Computed values

[PBE] Pb2SSe [R-3m], (11-20) surface, 8.6 Å film: electron affinity = 3.41 eV
[LDA] rock-salt RbBr (001), 6.8 Å film: surface energy = 0.19 J/m²
[PBEsol] Cu3Au-type MnNi3 (111), 8.1 Å film: surface energy = 2.44 J/m²
[PW91] Co5Pd2 [R-3m]: density of states within about 0.4 eV of the Fermi level = 1.140 states/eV per atom, spin polarisation near the Fermi level = -65.12 %, largest spin moment on one atom = 1.780 μB
[LDA] VAsBr [No. 156], 2D sheet, 1 layer: magnetic moment = 0.27 μB per atom
[PBEsol] TiO2-B (110), 3.6 Å film: ionization energy = 7.54 eV; vs experiment: TiO2 (P42/mnm): ionisation energy = 8 eV ((110) face)
[r2SCAN] ζ′-Au5Sn, cadmium on the tin site, 1 in 4: lattice constant a = 5.100 Å, lattice constant c = 14.63 Å, mean distance from the doped site to its 12 nearest neighbours = 2.945 Å, change in volume per atom = -0.538 %
[r2SCAN] AlN, neutral aluminum vacancy, 36-atom cell: net spin moment of the cell = 3 μB, largest spin moment on one atom = 0.242 μB
[r²SCAN+rVV10] LaB6 [No. 221], neutral lanthanum self-interstitial, 28-atom cell: density of states within about 0.4 eV of the Fermi level = 0.208 states/eV per atom
[PBE] AlGa3P4 [No. 215]: volume = 20.9 Å³ per atom
[HSE06] In3GaSe4 [Pm]: calculated smallest direct gap = 1.119 eV
[SCAN] WZ GaAs: calculated band gap = 0.76 eV; vs experiment: GaAs (sphalerite, F-43m): band gap = 1.43 eV (at Γ)
[PBE] clinopyroxene MgGeO3 (001), 10.2 Å film: calculated smallest direct gap = 2.522 eV; vs experiment: bulk MgGeO3 (Pbca): optical gap = 5.68 eV (polycrystal, 295 K, diffuse reflectance)
[rigid-ion Morse (force field)] β-cristobalite SiO2 [No. 122] (remark: doubtful): volume = 17.0 Å³ per atom; vs experiment: SiO2 (P3221): volume = 12.55 Å³/atom (diffraction)
[PBE+D3(BJ)] Al2SeS [No. 160]: lattice constant a = 3.636 Å, lattice constant c = 23.99 Å, density = 2.993 g/cm³, mean distance to the nearest neighbour = 2.382 Å, mean spacing of the layers = 7.995 Å
[HSE06] Sc2AlN3 (001) [No. 63], 8.7 Å film: calculated band gap = 1.80 eV
[PBEsol] Zn3InAlO6 [No. 160], neutral oxygen self-interstitial, 33-atom cell, from the pure elements: formation energy = 1.67 eV
[PBEsol] VWN2 [No. 44]: calculated band gap = 0.00 eV
[PBEsol] Sn2Ge7Si7 [No. 5], neutral germanium vacancy (site 1 of 4), 32-atom cell, from the pure elements (remark: doubtful): formation energy = 2.44 eV
[MACE-MPA-0 (machine-learned potential)] TiAu2 (100) [No. 139], 6.8 Å film: surface energy = 1.55 J/m²
[RPBE] cubic ZrOS (001), 11.4 Å film (remark: doubtful: it includes the strain energy of another functional's geometry): surface energy = 1.45 J/m²
[r2SCAN] TiGe [No. 194]: calculated band gap = 0.00 eV
[HSE06@PBE] zinc-blende SiGe (110), 9.8 Å film, hydrogen-capped: ionization energy = 4.81 eV
[PET-OMat-S (machine-learned potential)] GeSiO4 [No. 65], indium on the germanium site, 1 in 4: substitution energy = 3.17 eV